Within PET-OMat-S+D3(BJ) (machine-learned potential), gray As (R-3m) is found to have a volume of 21.1 Å^3/atom. As measured, it has a volume of 21.52 Å³/atom (299 K, diffraction).

AuCuSb2(10-10) (P-3m1, No. 164) (7.4 Å thin film) was studied in GGA-PBE, where its electronic density of states near the Fermi level (within about 0.2 eV) equals 0.276 states/eV per atom.

A (110)-cut slab of PbS (film thickness ~8 Å) was studied in rev-vdW-DF2, where its calculated band gap equals 1.26 eV.

Neutral interstitial Li in Li (Fm-3m, No. 225) (36-atom host supercell) was studied in r²SCAN, where its electronic density of states near the Fermi level (within about 0.4 eV) equals 0.437 states/eV per atom.

Within GGA-PBEsol, TiAl2(100) (Cmmm, No. 65) (3.9 Å thin film) is found to have an electronic density of states near the Fermi level (within about 0.2 eV) of 0.791 states/eV per atom.

Within GGA-PBE, CaFe2PAs(100) (I4mm, No. 107) (3.8 Å thin film) (remark: doubtful) is found to have a work function Φ of 3.86 eV.

The neutral O vacancy (site 4 of 5) in K2TaNbO6 (Amm2, No. 38) (30-atom host supercell) was studied in r²SCAN, where its calculated largest eigenvalue gap in the neighborhood of the Fermi level equals 2.472 eV and its calculated energy gap between occupied and unoccupied states equals 0.000 eV. In experiments on undoped KTa0.5Nb0.5O3 (alloy), the band gap is 3.6 eV.

Within PET-OMat-S (machine-learned potential), the neutral Al vacancy in ordered Ga0.5Al0.5N (P3m1, No. 156) (36-atom supercell, referenced to the pure elements) is found to have an energy of formation of 9.24 eV.

In2Al2PAs3 (Cm, No. 8) was studied in GGA-PBEsol, where its lattice parameter a equals 13.68 Å, its cell length b equals 4.111 Å, its cell length c equals 7.134 Å, its crystallographic density Dx equals 4.536 g/cc, its ⟨dNN⟩ equals 2.467 Å and its β (conventional cell) equals 100.1 degrees.

bcc Fe(111) (4.9 Å thin film) was studied in PET-OMat-S (machine-learned potential), where its surface energy γ equals 2.76 J m⁻². Measurements on Fe (Im-3m) find a mean surface energy of 2 J/m² (rounded value).

Within GGA-PBEsol, the neutral Si vacancy in Sn3Ge2Si (P3m1, No. 156) (24-atom supercell, referenced to the pure elements) is found to have an energy of formation of 0.08 eV.

SnC(10-10) (P63mc, No. 186) (hydrogen-terminated film, 12.3 Å thick) was studied in vdW-DF-C09 (remark: doubtful: it includes the strain energy of another functional's geometry), where its surface formation energy with respect to the bulk and H2 molecules equals -0.044 J m⁻².

TaMoN (P4/nmm, No. 129) was studied in LAK, where its electronic density of states near the Fermi level (within about 0.4 eV) equals 0.250 states/eV per atom.

Substitutional O on the Br site in ordered KBr0.75Cl0.25 (Im-3m, No. 229) (site fraction 1/12) was studied in GGA-PBEsol, where its substitution energy equals 3.05 eV.

Within GGA-PBEsol, a neutral Si vacancy (site 4 of 5) in SiGe (Imm2) (50-atom cell) (remark: doubtful) is found to have a net μ_spin per cell of 0.251 μ_B and a maximum local spin moment of 0.027 μ_B.

Within GGA-PBEsol, CuAu-ordered In0.5Ga0.5Sb (P-4m2, No. 115) (remark: doubtful: the k-mesh, or the interpolation on it, may be too coarse) is found to have a Voigt–Reuss–Hill shear modulus of 19.28 GPa, a VRH Young's modulus of 50.85 GPa, an isotropic Poisson ratio (VRH) of 0.319, a longitudinal acoustic velocity (polycrystalline average) of 3.589 km/s, a speed of sound (shear waves, polycrystal) of 1.850 km/s and a Debye temperature from elastic wave velocities of 195.2 K.

Within DFT-LDA, HgP4(010) (P21/c, No. 14) (7.8 Å thin film) is found to have an EA of 4.69 eV.

ordered Hf0.5Ti0.5O2(100) (C2/m, No. 12) (18.1 Å thin film) was studied in GGA-PBEsol, where its EA equals 3.74 eV.

Within GGA-PBE, the (100) surface of CrTaO4 (Cmmm) (6.5 Å film) is found to have a work function Φ of 5.03 eV.

A neutral Ga-on-In antisite (site 1 of 3) in In3Ga2AlN6 (Cm) (36-atom cell, from the pure elements) was studied in DFT-LDA (remark: doubtful: it includes the strain energy of another functional's geometry), where its energy of formation equals -1.24 eV.

Al5InP6 (Cm, No. 8) was studied in PET-OMAD-S+D3(BJ) (machine-learned potential), where its bulk elastic modulus equals 84 GPa.

The (111) surface of NiSi2 (Fm-3m) (12.4 Å film) was studied in GGA-PBEsol, where its surface energy γ equals 1.20 J m⁻².

HfZrSn2S8 (P3m1, No. 156) was studied in HSE06@PBE, where its calculated largest eigenvalue gap in the neighborhood of the Fermi level equals 1.873 eV and its calculated energy gap between occupied and unoccupied states equals 1.873 eV.

Within r²SCAN, a neutral Se-on-S antisite defect (site 5 of 5) in Cd6S5Se (P3m1, No. 156) (36-atom host supercell) is found to have a mean radial displacement of the defect's first coordination shell (positive outward) of 0.087 Å and a maximum host-atom displacement Δr_max of 0.108 Å.